Computed values

Within rVV10, Ti2ZrS4Se2 (space group P3m1) (on the lattice of Hf2ZrS4Se2) (remark: without LO-TO splitting) is found to have a highest phonon wavenumber at q = 0 (without LO–TO splitting) of 310 cm^-1. Within hybrid DFT (HSE06), Co2CuAl (space group Fm-3m) (on the lattice of Rh2CuAl) (remark: doubtful; without LO-TO splitting) is found to have a highest phonon wavenumber at q = 0 (without LO–TO splitting) of 294 cm^-1. Within DFT (r2SCAN), In4SbPBi2 (space group I-4) (+3% biaxial strain in the (001) plane, other dimensions held) (remark: without LO-TO splitting) is found to have a highest phonon wavenumber at q = 0 (without LO–TO splitting) of 263 cm^-1. Zr4Au (space group I4/mmm) was studied in MACE-MPA-0 (machine-learned potential) (remark: without LO-TO splitting), where its highest phonon wavenumber at q = 0 (without LO–TO splitting) equals 177 cm^-1. Within DFT (r2SCAN), Al2PSb (space group Pmc21) (+1% biaxial strain parallel to (001)) (remark: without LO-TO splitting) is found to have a highest phonon wavenumber at q = 0 (without LO–TO splitting) of 415 cm^-1. CsO2Sb (space group C2/c) was studied in PET-OMAD-S (machine-learned potential) (remark: without LO-TO splitting), where its highest phonon wavenumber at q = 0 (without LO–TO splitting) equals 593 cm^-1. tungsten diboride (space group R-3m) was studied in MACE-MPA-0 (machine-learned potential) (remark: without LO-TO splitting), where its highest phonon wavenumber at q = 0 (without LO–TO splitting) equals 869 cm^-1. Within PBE0-1/3, aluminum tantalate (space group F-43m) (remark: without LO-TO splitting) is found to have a highest phonon wavenumber at q = 0 (without LO–TO splitting) of 1099 cm^-1. Within PET-OMat-S (machine-learned potential), Hg5S7Zn2 (space group I-4m2) (remark: without LO-TO splitting) is found to have a highest phonon wavenumber at q = 0 (without LO–TO splitting) of 271 cm^-1. magnesium selenate (space group Pmn21) was studied in DFT (r2SCAN) (remark: without LO-TO splitting), where its highest phonon wavenumber at q = 0 (without LO–TO splitting) equals 948 cm^-1. Within rVV10, α-lead(II) oxide (space group P4/nmm) (-1.5% biaxial strain parallel to (110)) (remark: without LO-TO splitting) is found to have a highest phonon wavenumber at q = 0 (without LO–TO splitting) of 407 cm^-1. Within DFT (PBEsol), Al2FeRh3 (space group P4/mmm) (-1.5% uniaxial deformation along [100]) (remark: without LO-TO splitting) is found to have a highest phonon wavenumber at q = 0 (without LO–TO splitting) of 385 cm^-1. AsB4N2P (space group Pm) was studied in DFT (PBEsol) (remark: without LO-TO splitting), where its highest phonon wavenumber at q = 0 (without LO–TO splitting) equals 1012 cm^-1. Within rVV10, Y2ZrN2 (space group R-3m) (remark: without LO-TO splitting) is found to have a highest phonon wavenumber at q = 0 (without LO–TO splitting) of 442 cm^-1. KRhF6 (space group R-3) (at 20 GPa) was studied in DFT (PBEsol) (remark: without LO-TO splitting), where its highest phonon wavenumber at q = 0 (without LO–TO splitting) equals 687 cm^-1. LiO8 (space group Cm) (at 6 GPa) was studied in hybrid DFT (HSE06) (remark: without LO-TO splitting), where its highest phonon wavenumber at q = 0 (without LO–TO splitting) equals 1638 cm^-1. Within r2SCAN+D3(BJ), MgCu2SiS4 (space group I-42m) (remark: without LO-TO splitting) is found to have a highest phonon wavenumber at q = 0 (without LO–TO splitting) of 512 cm^-1. Within PET-OMAD-S (machine-learned potential), inverse perovskite AlNSc3 (remark: without LO-TO splitting) is found to have a highest phonon wavenumber at q = 0 (without LO–TO splitting) of 509 cm^-1. Within DFT (PBEsol), sodium tetrathiotantalate (space group P-43m) (remark: without LO-TO splitting) is found to have a highest phonon wavenumber at q = 0 (without LO–TO splitting) of 428 cm^-1. Within PET-OMat-S (machine-learned potential), Al3MoZr4 (space group I4/mmm) (remark: without LO-TO splitting) is found to have a highest phonon wavenumber at q = 0 (without LO–TO splitting) of 317 cm^-1. AlInP2 (space group I-42d) ((001) biaxial strain, ε∥ = +3%, ε⊥ = 0) was studied in DFT (PBEsol) (remark: without LO-TO splitting), where its highest phonon wavenumber at q = 0 (without LO–TO splitting) equals 399 cm^-1. Within PET-OMat-S (machine-learned potential), AsCu3Fe3Sb2 (space group P-6) (remark: not the ground state; without LO-TO splitting) is found to have a highest phonon wavenumber at q = 0 (without LO–TO splitting) of 242 cm^-1. Within DFT (PBEsol), Hf6N2O (space group P-31m) (pressure: 7.5 GPa) (remark: without LO-TO splitting) is found to have a highest phonon wavenumber at q = 0 (without LO–TO splitting) of 563 cm^-1. KMgAgTe2 (space group I-4m2) was studied in PET-OMat-S (machine-learned potential) (remark: without LO-TO splitting), where its highest phonon wavenumber at q = 0 (without LO–TO splitting) equals 245 cm^-1. PdSb2Sn (space group Cmmm) was studied in PET-OMat-S (machine-learned potential) (remark: without LO-TO splitting), where its highest phonon wavenumber at q = 0 (without LO–TO splitting) equals 171 cm^-1. Within DFT (r2SCAN), AlAuCdS3 (space group Cm) (remark: without LO-TO splitting) is found to have a highest phonon wavenumber at q = 0 (without LO–TO splitting) of 476 cm^-1. 2H delafossite silver aluminate (+2.25% shear deformation between [11-20] and [0001]) was studied in DFT (PBEsol) (remark: without LO-TO splitting), where its highest phonon wavenumber at q = 0 (without LO–TO splitting) equals 782 cm^-1. In the lab, unstrained AgAlO2 (3-layer polytype, R-3m) shows a highest zone-centre phonon of 711 cm⁻¹ (powder, Raman). Bi2In2Sn (space group C2/m) (-0.5% biaxial strain parallel to (100)) was studied in DFT (PBEsol) (remark: without LO-TO splitting), where its highest phonon wavenumber at q = 0 (without LO–TO splitting) equals 112 cm^-1. Co6Sc3TiZr2 (space group Cmmm) was studied in DFT (r2SCAN) (remark: doubtful; without LO-TO splitting), where its highest phonon wavenumber at q = 0 (without LO–TO splitting) equals 289 cm^-1. CuGa3Sr (space group I4mm) was studied in DFT (PBEsol) (remark: without LO-TO splitting), where its highest phonon wavenumber at q = 0 (without LO–TO splitting) equals 206 cm^-1. LaY2F3At6 (space group Cm) was studied in r2SCAN+D3(BJ) (remark: without LO-TO splitting), where its highest phonon wavenumber at q = 0 (without LO–TO splitting) equals 273 cm^-1. Within DFT (PBEsol), NZr2 (space group I41/amd) (+3% biaxial strain parallel to (001)) (remark: without LO-TO splitting) is found to have a highest phonon wavenumber at q = 0 (without LO–TO splitting) of 562 cm^-1.